DFT results

With LDA, we obtain for Y2InGaS6 in #187 (under 4.5 GPa) a calculated band gap of 0.37 eV.
Calculations on wurtzite InN in P63mc (-1.5% biaxial strain in the (10-10) plane) with PBE yield a calculated band gap of 0.00 eV. When unstrained InN (P63mc) is measured, the band gap is 0.7 eV (photoluminescence).
Calculations on Si5C3 in R3m with PBE+D3(BJ) yield a calculated band gap of 0.00 eV.
With r2SCAN, we obtain for Ag3Sb in #25 (under biaxial strain of -2% in the (100) plane) a calculated band gap of 0.00 eV. Experiment gives unstrained Ag3Sb (phase not stated) a band gap of 0 eV (metallic, no gap).
Calculations on Zn2InGaAl2O8 in #6 (at the lattice parameters of Cd2InGaAl2O8) with PBE0@PBE (remark: doubtful: the step to a band edge, which was taken from another method's bands, may not hold here) yield a calculated band gap of 3.85 eV.
Calculations on La2Au2SnAs in P-6m2 (-1% biaxial strain in the (0001) plane) with PBE yield a calculated band gap of 0.00 eV.
With PBEsol, we obtain for Mo3Co in Pm-3n a calculated band gap of 0.00 eV.
With PBE, we obtain for Ti2PdAu in #25 (+1.5% strain along [001], no Poisson relaxation) a calculated band gap of 0.00 eV.